[r²SCAN] Sc2Mg3Tl3 (space group P4/mmm) (remark: the magnetic order is undecided): net magnetic moment μ = 0.13 μ_B/atom
[an estimate of Ce³⁺'s light (PBEsol ΔSCF and a learned potential's force constants)] KGd(CO3)2 (space group C2/c): estimated ΔE_Stokes(Ce³⁺) = 0.29 eV, estimated bandwidth of each component of the Ce³⁺ emission doublet at 300 K = 230 meV
[GGA-PBEsol] ThAl3 (space group P63/mmc), (10-10) surface: work function φ = 3.22 eV
[r²SCAN] GdThTe6 (space group Amm2): interlayer sliding barrier = 2.04 meV/Å^2, interlayer sliding barrier (at the harder gap if there are two) = 2.04 meV/Å^2
[r²SCAN] Y5Ge2Sb2 (space group Cmce) (remark: the magnetic order is undecided): net magnetic moment μ = 0.00 μ_B/atom
[r²SCAN] V5Ga2C3 (space group R-3m): density = 6.38 g cm⁻³, formation energy ΔE_cp relative to the most competing phases = -1 meV/atom, cohesive energy = 5.78 eV/atom, electronic DOS g(E_F) = 0.51 per eV per atom
[r²SCAN] CoAl4 (space group Imma): bulk modulus = 110 GPa
[r²SCAN] La2Ni3Ir (space group R-3m): V/N = 16.9 Å3/atom
[r²SCAN] Fe2Co3 (space group I4/mmm), interstitial He: interstitial helium binding energy = -4.97 eV, relaxation volume of one He interstitial = 8.0 Å3, total magnetic moment of the cell with one extra He atom relative to the pristine cell = 0.16 μB
[r²SCAN] Hf3BN2 (space group P-3m1): shear modulus of elasticity = 161 GPa, modulus of elasticity = 393 GPa
[HSE] SmTaO4 (space group C2/c) (remark: 4f levels left out): calculated VBM–CBM gap = 5.71 eV; vs experiment: optical gap 3.68 eV (diffuse reflectance)
[r²SCAN] CaZn2In (space group P63/mmc): net magnetic moment μ = 0.00 μ_B/atom
[r²SCAN] YPd7Au4 (space group P-1): enthalpy of formation = -0.36 eV/atom
[r²SCAN+D4] distorted 1T-NbTe2: density = 7.15 g cm⁻³, formation energy ΔE_cp relative to the most competing phases = -51 meV/atom, electronic DOS g(E_F) = 0.37 per eV per atom; vs experiment: density 7.6 g/cm³
[r²SCAN+rVV10] UIrSi (space group Pnma): bulk modulus = 169 GPa
[RPBE] Zr4CN3(01-18) surface (space group R-3m), slab: large: adsorption energy of atomic hydrogen at the GGA-RPBE level = -0.03 eV, adsorption energy of atomic nitrogen at the GGA-RPBE level = -0.11 eV, RPBE adsorption energy of H relative to that of N = 0.08 eV
[r²SCAN+rVV10] BeIn32As28P4 (space group R3m), non-spin-polarized: enthalpy of formation = -0.31 eV/atom
[DD-r²SCANH with spin-orbit coupling] Li2Ga2GeS6 (space group Fdd2): calculated VBM–CBM gap = 4.42 eV; vs experiment: band gap 3.72 eV (orthorhombic, 80 K)
[r²SCAN] La5Al2(100) surface (space group C2/c): surface energy γ = 0.87 J/m^2
[r²SCAN] TiW3(012) surface (space group Immm): surface energy γ = 3.51 J/m^2
[G0W0 with the Bethe-Salpeter equation (from r²SCAN)] Ca2Hf3O8 (space group C2/m) (remark: estimated for the indirect exciton, with the direct one at 5.92 eV): calculated G0W0+BSE optical gap = 5.77 eV
[r²SCAN+rVV10] ordered ZnGe0.5Si0.5P2(100) surface (space group I-4): surface energy γ = 1.20 J/m^2
[r²SCAN] CsLi2Cl3 (space group Pbcn): enthalpy of formation = -2.15 eV/atom
[r²SCAN] Hf4MoC3N2 (space group R-3m): density = 12.42 g cm⁻³, formation energy ΔE_cp relative to the most competing phases = 50 meV/atom, cohesive energy = 7.63 eV/atom, electronic DOS g(E_F) = 0.22 per eV per atom
[r²SCAN] ordered CdTe0.8S0.2 (space group Imm2): r2SCAN electronic dielectric constant = 7.22
[r²SCAN] PrCoGe (space group P4/nmm), no spin: V/N = 20.0 Å3/atom; vs experiment: PrCoGe (P4/nmm): volume 19.67 Å³/atom (diffraction)
[the study of adsorption in HSE06 (starting from r²SCAN's structures)] Cd2Ga2O5 (space group R3m), (11-20) surface (remark: at this coverage): E_ads(H) from HSE06 = -1.04 eV
[r²SCAN] Sc3Pt4Al7(100) surface (space group C2/m): surface energy γ = 1.59 J/m^2
[r²SCANh] Cu16Hg7BeGe8S32 (space group Cm): enthalpy of formation = -0.43 eV/atom
[r²SCAN+rVV10] Ag2BeGeSe4 (space group I-4): density = 5.62 g cm⁻³, formation energy ΔE_cp relative to the most competing phases = 12 meV/atom, cohesive energy = 3.53 eV/atom
[QSGW with the vertex] ordered ZnTe0.25Se0.75 (space group R3m): quasiparticle band gap from QSGW including vertex corrections = 2.01 eV, minimum vertical gap E_g,dir at the vertex-corrected QSGW level = 2.01 eV
[r²SCAN+U] NaFeAs2O7 (space group P21/c): average surface energy of the equilibrium crystal shape = 0.61 J/m^2, fraction of the Wulff shape covered by the predominant {hkl} family = 33 %, ECS flatness = 1.51, elongation of the Wulff polyhedron = 1.14, Wulff shape sphericity Ψ = 0.89, nanoparticle formation energy (size 5 nm) = -1.582 eV/atom